compound & space group & measured & theory & remark & result \\
\hline
Na1 S2 Yb1 & R-3m & - & r2SCANh & - & formation energy -2.00 eV per atom \\
LiLuF4 & I41/a & - & BLYP & - & volume 12.2 Å³ per atom \\
Ba4 Ga5 Li1 Se12 & P-421c & a = 13.591, c = 6.515 Å (93 K, diffraction) & DFT (PBE) & - & lattice constant a 13.849 Å; lattice constant c 6.585 Å \\
rock-salt potassium bromide & - & zone-centre TO phonon = 113 cm⁻¹ (rock-salt, single crystal, from assignment of second-order Raman spectra) & r2SCAN+rVV10 & - & TO phonon at Γ 125 cm⁻¹ \\
Cl5 Pb2 Rb1 & P21/c & - & LAK & - & volume 29.4 Å³ per atom \\
beta-HfB2O5 & - & a = 4.385, b = 6.906, c = 8.976 Å (X-ray diffraction, on the paper's own axes) & r2SCANh & - & lattice constant a 4.376 Å; lattice constant b 6.891 Å; lattice constant c 8.950 Å; cell angle β 90.72 degrees \\
Cl3 Cs1 In1 & I4/m & - & r2SCAN+D3 & - & volume 31.6 Å³ per atom \\
dicalcium cuprate & Immm & band gap = 1.7 eV (electron spectroscopy) & r2SCAN0 & - & calculated band gap 4.44 eV \\
orthorhombic antimony triselenide & Pnma & formation enthalpy = -30.5 kcal/mol (298 K, high-temperature calorimetry) & HSE06 hybrid DFT & - & formation energy -0.27 eV per atom \\
chromium(II) sulfide & C2/c & formation enthalpy = -155.6 kJ/mol (monoclinic, 298 K) & PBE0 & - & formation energy -1.03 eV per atom \\
pyrite-type manganese diselenide & - & MnSe2 (P-3m1): saturation moment per atom = 1.3 μB (monolayer, film, approximate, MBE-grown on GaSe-seeded GaAs) & r2SCAN meta-GGA & in its own antiferromagnetic order & magnetic moment 0.00 μB per atom \\
γ′-trinickel aluminide & - & bulk modulus = 179 GPa (from single-crystal elastic moduli) & PET-OMat, Reuss's bound at 300 K, on a structure that the potential relaxed and DFT didn't & - & bulk modulus 178 GPa \\